Computed values

| crystal | symmetry | system | functional | remark | result | experimental value |
|---|---|---|---|---|---|---|
| monoclinic TiNbGe2Si2 | C2 | - | DFT-PBEsol | - | volume 15 Å³ per atom | - |
| monoclinic ordered YSc0.5In1.5N3 | C2 | - | PET-MAD-S 1.6 (machine-learned potential) | - | volume 13 Å³ per atom | - |
| cubic ThSn | Pm-3m | - | DFT-PBEsol | doubtful: the cell is unstable against strain in DFT | elastic constant C11 -26.20 GPa; elastic constant C12 136.8 GPa; elastic constant C44 -16.30 GPa | - |
| ceria (CeO2) | Fm-3m | +4.5% uniaxial strain along [111] | PET-OMat-S (machine-learned potential) | - | energy relative to the unstrained cell 10.16 meV/atom; uniaxial stress, positive in tension 5.088 GPa | - |
| orthorhombic ordered Hf0.25Zr0.75O2 | Amm2 | (010) biaxial strain, ε = +1.5% | PET-OMat-S (machine-learned potential) | - | volume 12 Å³ per atom | - |
| trigonal ReTiS2Se2 | P3m1 | - | DFT (LDA) | - | density of states within about 0.2 eV of the Fermi level 0.859 states/eV per atom; spin polarisation near the Fermi level 33.50 %; largest spin moment on one atom 0.485 μB | - |
| rutile (TiO2) | - | - | DFT-PBEsol | - | volume 10 Å³ per atom | volume 10.41 Å³/atom (diffraction) |
| rhombohedral ordered Cd0.4Zn0.6S0.8Se0.2 | R3m | - | DFT-PBEsol | - | lattice constant a 3.950 Å; lattice constant c 48.89 Å; density 4.737 g/cm³; mean distance to the nearest neighbour 2.392 Å | - |
| monoclinic Ta4NbWCN5 | Pm | +2.25% strain along the [010] axis, no transverse cell relaxation | SevenNet-0 (machine-learned potential) | - | energy relative to the unstrained cell 8.461 meV/atom; uniaxial stress, positive in tension 10.20 GPa | - |
| monoclinic Ge3C | C2/m | - | PET-OMat-S (machine-learned potential) | - | formation energy 0.4 eV per atom | - |
| trigonal GaAl2As3 | P3m1 | - | DFT-PBEsol | - | shear modulus (Hill average) 40.62 GPa; Young's modulus (Hill average) 102.5 GPa; Poisson's ratio (Hill average) 0.261; Vickers hardness (empirical estimate) 6.134 GPa; longitudinal speed of sound in a polycrystal 5.457 km/s | - |
| monoclinic CoNi2Cu | P2/m | [010] axis strained uniaxially by -1.6% | DFT-PBEsol | - | net magnetic moment 0.7 μB per atom | - |
| tetragonal Mn2PdZn | P4/mmm | - | DFT-PBE | not the ground state | volume 15 Å³ per atom | - |
| PbI2 | - | two-dimensional crystal | PET-OMAD-S (machine-learned potential) | - | mean in-plane Young's modulus of the sheet 10.23 N/m | - |
| hexagonal CeNiGa | P-62m | - | DFT (LDA) | - | density 8.776 g/cm³; mean distance to the nearest neighbour 2.638 Å; lattice constant a 6.677 Å; lattice constant c 3.947 Å; mean distance from the Ce site to its 13 nearest neighbours 3.045 Å | a = 6.951, c = 3.979 Å |
| tetragonal ordered W0.75Mo0.25O3 | P4/mmm | - | DFT (LDA) | - | lowest optical phonon at the zone centre (negative if imaginary) -385.2 cm⁻¹ | - |
| hexagonal Be2Ru | P63/mmc | - | DFT-PBEsol | - | density 7.042 g/cm³; mean distance to the nearest neighbour 2.252 Å; lattice constant a 4.309 Å; lattice constant c 6.987 Å; mean distance from the Ru site to its 16 nearest neighbours 2.547 Å | - |
| orthorhombic Cs2CuNbSe4 | Fddd | under an applied pressure of 1.5 GPa | DFT-PBEsol | - | longest distance from Se to its first shell of neighbours 2.406 Å; change in volume -7.417 % | - |
| WS2 | - | two-dimensional crystal, uniaxial strain of +1.6% in the sheet plane, transverse to the shortest primitive vector | DFT-PBEsol | - | electron affinity 3.9 eV | - |
| hexagonal SrGa2 | P6/mmm | [1-100] axis strained uniaxially by -4.5% | DFT-r2SCAN | - | mean transverse strain 0.768 % | - |
| 2H-LiNbS2 | P63/mmc | - | GW (G0W0 from PBE) | - | calculated smallest direct gap 1.965 eV | - |
| PtNiSi | I-4m2 | - | DFT-r2SCAN | - | density of states within about 0.2 eV of the Fermi level 0.489 states/eV per atom; mean Fermi velocity 5.823 10⁵ m/s | - |
| tetragonal NaScO2 | I41/amd | under an applied pressure of 4.5 GPa | DFT-PBEsol | - | lattice constant a 4.349 Å; lattice constant c 9.188 Å; density 3.820 g/cm³; mean distance to the nearest neighbour 2.101 Å; shortest distance from O to its first shell of neighbours 2.072 Å; longest distance from O to its first shell of neighbours 2.186 Å | - |
| hexagonal BaTiTe3 | P63/mmc | (0001) biaxial strain, ε = +2% | DFT-PBE | - | volume 33 Å³ per atom | - |